First-principles data

* trigonal GeSiCSn (P3m1), under uniaxial strain of -0.8% in the [112̄0] direction: PET-OMat-S (machine-learned potential) volume 18.9 Å³ per atom
* beta-Si₃N₄ (P6₃/m), starting from the P63 structure: non-SCC DFTB (tight binding) volume 10.5 Å³ per atom; vs lab value: volume 10.40 Å³/atom (295 K, diffraction)
* orthorhombic Cu₂MnInF₇ (Imma): PBE+U heat of formation -2.18 eV atom⁻¹
* TaSnS₄, sheet, in-plane ε_xx = ε_yy = +1.2%: LDA work function Φ 5.75 eV
* rhombohedral TiNiSi₄ (R3̄m), under uniaxial strain of -0.5% in the [112̄0] direction: LDA volume 14.2 Å³ per atom
* trechmannite (AgAsS₂): PET-MAD-S 1.6 (machine-learned potential) volume 22.3 Å³ per atom; vs lab value: volume 21.44 Å³/atom (diffraction)
* tetragonal MnCo (P4/mmm), biaxial ε_∥ = -2%, (110) plane: PBEsol N(E_F) 1.072 states/eV per atom, average v_F 3.654 10⁵ m/s, spin polarisation near the Fermi level 35.72 %, largest local spin magnetic moment μ_spin 0.831 μ_B, energy difference ΔE with respect to the unstrained lattice 12.27 meV per atom, mean in-plane stress σ_∥ (positive = tensile) -10.03 GPa
* WMo3Te8 (Imm2): rev-vdW-DF2 volume 25.4 Å³ per atom
* monoclinic ZnGeN₂ (P2₁/c): PBEsol calculated direct gap E_g,dir 1.392 eV; vs lab value: ZnGeN2 (Pna21): band gap 3.4 eV (direct)
* trigonal LiVOS (P3m1): r2SCAN calculated electronic band gap 0.00 eV
* hcp Au (P63/mmc), +0.8% biaxial strain in the (11-20) plane: PBE (remark: doubtful) average DOS within approximately ±0.2 eV of the Fermi level 0.308 states/eV per atom, energy difference ΔE with respect to the unstrained lattice -0.755 meV per atom
* orthorhombic ordered Ta₀.₂₅Nb₀.₇₅Co₃ (Pmm2): PBE (remark: doubtful: it includes the strain energy of another functional's geometry) heat of formation -0.13 eV atom⁻¹
* orthorhombic Ga₂AlPAs₂ (Imm2), biaxial ε_∥ = -0.5%, (001) plane: PET-OMat-S (machine-learned potential) energy difference ΔE with respect to the unstrained lattice 0.401 meV per atom, mean in-plane stress σ_∥ (positive = tensile) -0.558 GPa
* monoclinic MgGeN₂ (P2₁/c): PBE heat of formation -0.49 eV atom⁻¹
* GaAlP2 (P3m1), -1.2% biaxial strain in the (11-20) plane: PBE a-axis length 3.856 Å, unit cell dimension c 6.313 Å, calculated density 3.210 g/cm3, mean nearest-neighbor separation 2.364 Å, d_min(Al–first shell) 2.361 Å, maximum first-shell Al–neighbour separation r_max 2.372 Å
* tetragonal ordered Zn₂Sn₀.₅Si₀.₅O₄ (I4̄), biaxial ε_∥ = -1%, (110) plane: PBEsol (remark: without LO-TO splitting) highest-frequency Γ mode without LO–TO splitting 857 cm⁻¹